Simulation summary

Task: estimate the SevenNet-l3i5 (machine-learned potential) result for tetragonal HgBa₂CoO₄ (P4/mmm, #123) (remark: doubtful: it relaxed to a cell whose proportions differ from the given one's by over 8%).
Answer: volume per atom 19.2 Å³ per atom

Task: estimate the PET-OMat-S (machine-learned potential) result for cubic ZrCo₂ (Fd3̄m, #227).
Answer: volume per atom 13.7 Å³ per atom
Experimentally, ZrCo2 (Fd-3m) has a volume of 13.89 Å³/atom (diffraction).